Calculated properties

tetragonal Ca2O6TiZr (P4/mmm) by SevenNet-0 (machine-learned potential) => bulk modulus 168 GPa
cubic AgAl3 (Pm-3m), on the lattice of CuAl3 by PBEsol => bulk modulus 145 GPa
orthorhombic FeMnNi5Pd (Immm) by PBEsol => bulk modulus 211 GPa
cubic NbO2 (Pa-3) by PBEsol => bulk modulus 271 GPa; vs observed: NbO2 (phase not stated): bulk modulus 236 GPa (298 K, adiabatic)
cubic HNi (Fm-3m) by PBEsol => bulk modulus 226 GPa; vs observed: bulk modulus 191 GPa (gamma2, fcc metal lattice with octahedral H (rocksalt), powder, 300 K, x-ray diffraction equation of state)
rock-salt VN (Fm-3m), on the lattice of TiN by r2SCAN (remark: doubtful) => bulk modulus 172 GPa; vs observed: VN (Fm-3m): bulk modulus 268 GPa (single crystal, film, Voigt-Reuss-Hill average of measured single-crystal elastic constants)
trigonal Cd2HgS2Se (P3m1) by LDA => bulk modulus 61 GPa
monoclinic CN2Nb2V (C2) by PET-MAD-S 1.6 (machine-learned potential) => bulk modulus 274 GPa
TaNbN2 (P-6) by PET-OMAD-S (machine-learned potential) => bulk modulus 280 GPa
trigonal Ge7Pb5 (P3) by PET-OMAD-S (machine-learned potential) => bulk modulus 43 GPa
Mn3AuZn2 (P-3m1) by SevenNet-l3i5 (machine-learned potential) => bulk modulus 110 GPa
B2 IrAl (Pm-3m) by r2SCAN => bulk modulus 254 GPa
EuNb2O6 (P4/mmm) by SevenNet-0 (machine-learned potential) => bulk modulus 173 GPa
hexagonal ordered InSe0.5S0.5 (P-6m2) by r2SCAN+D4 => bulk modulus 27 GPa
monoclinic Ge4NiPd2Pt (Pm) by SevenNet-0 (machine-learned potential) => bulk modulus 124 GPa
monoclinic AsIn6N5 (Cm) by PET-MAD-S 1.6 (machine-learned potential) => bulk modulus 115 GPa
Bi2O3 (Fd-3m) by r2SCAN+D3(BJ) => bulk modulus 41 GPa; vs observed: Bi2O3 (alpha, monoclinic, P21/c): bulk modulus 85.4 GPa (powder, 300 K, high-pressure synchrotron XRD)
FeSi-type RuSi by LDA => bulk modulus 240 GPa
tetragonal ordered Si0.5Ge0.5 (I-4m2) by GFN1-xTB (tight binding) => bulk modulus 79 GPa
tetragonal HfSi2Ta (P4/mmm) by PET-OMat-S (machine-learned potential) => bulk modulus 136 GPa
Pb7C3Ge4 (R3m) by PET-MAD-S 1.6 (machine-learned potential) => bulk modulus 54 GPa
cubic ordered In0.75Ga0.25P (P-43m) by SevenNet-0 (machine-learned potential) => bulk modulus 59 GPa
rhombohedral C6Si5Ta (R3) by PET-OMAD-S (machine-learned potential) => bulk modulus 202 GPa
ZnAl6SiN8 (Pm) by PBE => bulk modulus 192 GPa
trigonal As2Ga6P3Sb (P3m1) by PET-OMAD-S (machine-learned potential) => bulk modulus 66 GPa
cubic AuPdZn2 (Fm-3m) by r2SCAN => bulk modulus 149 GPa
Au2AsPO8 (C2) by MACE-MPA-0 (machine-learned potential) (remark: doubtful: it relaxed to a cell whose proportions differ from the given one's by over 8%) => bulk modulus 31 GPa
tetragonal Hg3S2Se (I-4m2), on the lattice of Cd3S2Se by PET-OMat-S (machine-learned potential) => bulk modulus 54 GPa
hexagonal AlC4SiV6 (P-6m2) by PET-OMat-S (machine-learned potential) => bulk modulus 199 GPa
rhombohedral Al3O6V (R3) by PET-OMat-S (machine-learned potential) => bulk modulus 218 GPa
alpha-GeTe (R3m) by PBE => bulk modulus 32 GPa; vs observed: bulk modulus 49.9 GPa
ZrNb4C2N3 (R-3m) by PET-MAD-S 1.6 (machine-learned potential) => bulk modulus 252 GPa